In₃Ga₂B₂Bi₇ (R3m, rhombohedral) was studied in r²SCAN, where its lowest optical phonon at the zone centre (negative if imaginary) equals 17.40 cm⁻¹. Cd₂HgZn₃Se₆ (P3m1, trigonal) was studied in Stillinger-Weber (force field), where its lowest optical phonon at the zone centre (negative if imaginary) equals 27.44 cm⁻¹. Within GGA-PBEsol, Cs₂AgTlCl₂F₄ (I4/mmm, tetragonal) is found to have a hole mass (harmonic mean over directions) of 0.988 m_e and a highest zone-centre vibration of the computed cell of 355.2 cm⁻¹. Within r²SCAN, BeHg3S2Se2 (Fmm2) (+2% biaxial strain in the (001) plane, other dimensions held) (remark: without LO-TO splitting) is found to have a highest zone-center phonon frequency of 499 cm-1. Zr₅WC₃ (P3m1, trigonal) was studied in MACE-MPA-0 (machine-learned potential), where its lowest optical phonon at the zone centre (negative if imaginary) equals 29.88 cm⁻¹. Experiment gives Ba3Lu4O9 (R3) a band gap of 5.64 eV (powder, diffuse reflectance). Within HSE, Ba₃Lu₄O₉ (R3, rhombohedral) is found to have a calculated band gap of 5.00 eV. Within r²SCAN, Cs₃FBr₂ (P3̄m1, trigonal) is found to have a formation energy of -2.33 eV/atom. ZrTi₃O₂S₂ (P3m1, trigonal) (in the unit cell of ZrTi₃C₂S₂) was studied in r²SCAN, where its mean distance to the nearest neighbour equals 2.277 Å and its mean distance from the O site to its 6 nearest neighbours equals 2.216 Å. Within MACE-MPA-0 (machine-learned potential), PdCu₆Zn (P4/mmm, tetragonal) (remark: without LO-TO splitting) is found to have a highest zone-center phonon frequency of 227 cm-1. BaLaS2 (C2/m) was studied in HSE, where its density of states within about 0.4 eV of the Fermi level equals 0.343 states/eV per atom and its highest zone-centre vibration of the computed cell equals 243.1 cm⁻¹. CoPt2NiSi2 (R3m) (-0.75% biaxial strain in the (0001) plane) was studied in GGA-PBEsol, where its volume equals 13.4 Å³/atom. Within GGA-PBEsol, HgMg₅S₃Se₃ (P3m1, trigonal) (remark: doubtful) is found to have a mean electronic relative permittivity of 5.260 and a long-wavelength refractive index (mean over directions) of 2.293. HfTaGa (P4/nmm, tetragonal) was studied in GGA-PBEsol, where its formation energy equals -0.37 eV/atom. Within HSE, PtAu2In (I-4m2) is found to have a volume of 17.5 Å³/atom. BaCaW₂O₈ (I4̄m2, tetragonal) was studied in HSE, where its volume equals 17.4 Å³/atom. Within HSE, MgLaCu₂Al (I4̄m2, tetragonal) is found to have a calculated band gap of 0.00 eV.